First-principles data

At the r2SCAN meta-GGA level, the Fe-Ni-Pt compound FeNiPt<sub>2</sub> [#123] shows a total magnetic moment per atom of 1.3 μB/atom.

According to optB88-vdW, the (100) surface of HfGeO4 [Cmmm] (9.8 Å film) has a CBM depth below vacuum of 7.5 eV.

At the r2SCAN+rVV10 level, the neutral N self-interstitial (N<sub>i</sub>) in ordered Ta<sub>0.5</sub>Nb<sub>0.5</sub>N [#44] (32-atom supercell, referenced to the pure elements) (remark: doubtful: it includes the strain energy of another functional's geometry) shows a defect formation energy of 4.2 eV.

At the r2SCAN+rVV10 level, HgAl<sub>2</sub>Se<sub>4</sub> (mercury aluminum selenide) [#5] (ε<sub>biaxial</sub> = +3%, strain plane (110)) shows a calculated largest energy gap near the Fermi level of 1.745 eV and a calculated HOMO-LUMO energy gap ΔE<sub>HL</sub> of 1.745 eV.

At the HSE06@PBE level, the (010) surface of SrF2 [Pnma] (7.5 Å film) shows an E<sub>vac</sub> − E<sub>VBM</sub> of 9.1 eV. Measurements on SrF2 (Fm-3m) find an ionisation energy of 10.96 eV (printed as work function, counted from valence band top).

At the HSE06 hybrid DFT level, the (010) surface of YScInN<sub>3</sub> (yttrium scandium indium nitride) [#44] (film thickness 4.7 Å) shows an E<sub>vac</sub> − E<sub>VBM</sub> of 4.3 eV.

According to r2SCAN meta-GGA, Sr2PbO4-type SnCd<sub>2</sub>O<sub>4</sub> has a unit-cell edge length a of 5.606 Å, a cell length b of 9.967 Å and a unit-cell parameter c of 3.209 Å. In experiments on it, a = 5.546, b = 9.888, c = 3.193 Å (diffraction, on the paper's own axes).

According to HSE06@PBE, the ordered AlP<sub>0.5</sub>Sb<sub>0.5</sub>(11-20) surface [#160] (film thickness 8.2 Å) has a calculated band gap of 1.5 eV.